half-Heusler MgPdSb: theory against experiment

### Lattice constant a
| source | value | notes |
|---|---|---|
| DFT-PBEsol | 6.267 Å | calculated |
| DFT-r2SCAN | 6.295 Å | calculated |
| experiment | 6.283 Å | filled zincblende type |
| experiment | 6.284 Å | polycrystal, powder XRD |

### Debye temperature
| source | value | notes |
|---|---|---|
| PET-OMAD-S (machine-learned potential) | 247.9 K | calculated |
| DFT-r2SCAN | 265 K | calculated |
| DFT-PBEsol | 268.4 K | calculated |
| experiment | 282 K | polycrystal, calorimetric, low-temperature heat capacity |